DFT results

NaCl-type NaI, (110) slab, 11.3 Å film by PBE+D3(BJ) → calculated minimum direct energy gap 3.197 eV; vs observed: bulk NaI (Fm-3m): band gap 5.9 eV (at an uncertain temperature)
Na3SbO4 (P-43n) by r²SCAN → lattice constant a 6.196 Å
rhombohedral BaSrZr2O6 (R3m) by PBE+U → volume per atom 14.9 Å3/atom
4H-CdI2 (P63mc) by PBE+D3(BJ) → volume per atom 35.4 Å3/atom; vs observed: CdI2 (P3m1): volume 35.47 Å³/atom (diffraction)
monoclinic Y3AlO6 (Cm), (010) slab, 5.2 Å film by GGA-PBEsol → specific surface energy 1.00 J/m^2
zincblende AlP (F-43m), neutral phosphorus on the aluminum site, 54-atom cell by GGA-PBEsol (remark: doubtful) → calculated largest eigenvalue gap in the neighborhood of the Fermi level 0.618 eV; vs observed: undoped AlP (F-43m): band gap 2.5 eV
tetragonal TiNiCu (I4mm) by GGA-PBE → density of states within about 0.2 eV of the Fermi energy 0.453 states/eV per atom, Fermi-surface average of vF 3.632 10⁵ m/s
monoclinic Li3PSeS3 (Cm) by DFT-LDA → arithmetic mean of the Voigt and Reuss shear moduli 12.21 GPa, Young's modulus (Voigt–Reuss–Hill average) 32.99 GPa, frequency of the highest optical mode at Γ in the computed cell 533.6 1/cm, mixing energy relative to Li3PS4 and Li3PSe4 in the I-42m structure 1.873 meV/atom, polycrystalline Poisson's ratio ν (Hill average) 0.351, longitudinal sound speed in the polycrystalline material 4.635 km/s
orthorhombic ZrTaWMoAl12 (Pmm2) by MACE-MPA-0 (machine-learned potential) → vt (polycrystal) 3.925 km/s, elastic-constant Debye temperature TD 521.7 K
BiNbO4 (Pnna) by HSE → calculated largest eigenvalue gap in the neighborhood of the Fermi level 4.384 eV, calculated energy separation between the highest filled and lowest empty states 4.384 eV; vs observed: band gap 3.08 eV (powder, diffuse reflectance)
CsRbSe (P4/nmm), (100) surface, 11.5 Å film by GGA-PBEsol → average nearest-neighbor distance ⟨dNN⟩ 3.428 Å, extent of the slab's atomic coordinates along the surface normal 9.017 Å, minimum interatomic distance 3.339 Å
AlInO3 (R3c) by DFT-LDA → ε(0) 12.8
bcc In by MS2 → density of states within about 0.2 eV of the Fermi energy 0.470 states/eV per atom, Fermi-surface average of vF 15.11 10⁵ m/s
monoclinic Sn2GeN4 (P2_1/m) by GGA-PBEsol → effective mass of electrons 0.13 m₀
hexagonal In2GaAlO6 (P-6m2), neutral oxygen vacancy (next to 1 Ga and 3 In), 30-atom cell, from the pure elements by GGA-PBEsol → formation enthalpy 4.46 eV
orthorhombic Au4PbSiP2Sb2 (Amm2) by DFT-LDA (remark: doubtful: it includes the strain energy of another functional's geometry) → mixing energy relative to Au2PbPSb and Au2SiPSb in the Amm2 structure 35.05 meV/atom
YMn2GeC (Cmcm) by PET-OMat-S (machine-learned potential) → volume per atom 14.3 Å3/atom
TiO, (11-20) thin film, about 8 Å thick by rVV10 → E_vac − EF 4.09 eV
Nb7W (Im-3m) by MACE-MPA-0 (machine-learned potential) → K0 192 GPa
trigonal ordered Ge0.2Si0.8C (P3m1), antimony atom occupying a germanium lattice site, 1 in 4 by PBE+D3(BJ) → calculated largest eigenvalue gap in the neighborhood of the Fermi level 1.737 eV, calculated energy separation between the highest filled and lowest empty states 0.000 eV
GaInAsSb (P3m1), (11-20) surface, 8.6 Å film by GGA-PBEsol → ionisation energy 4.93 eV
Hf4CN (Cmmm), (100) surface, 11.3 Å film by GGA-PBEsol → specific surface energy 2.61 J/m^2
NbVP2 (Imm2), (010) surface, 6.6 Å film by GGA-PBE → E_vac − EF 4.27 eV
rocksalt ScP, (110) slab, 9.3 Å film by PET-OMat-S (machine-learned potential) → specific surface energy 1.54 J/m^2